We ran hybrid DFT (HSE06) on CsKAu2S4 (space group P4/m) and found that its theoretical smallest valence-to-conduction band separation at the same k-point is 2.49 eV.
As measured, PbI2 (P63mc) has a band gap of 2.54 eV (nanostructure, 6 nm, 4 K, band-edge exciton photoluminescence peak wavelength). When 4H-lead iodide is calculated with hybrid DFT (HSE06), the theoretical smallest valence-to-conduction band separation at the same k-point is 2.94 eV.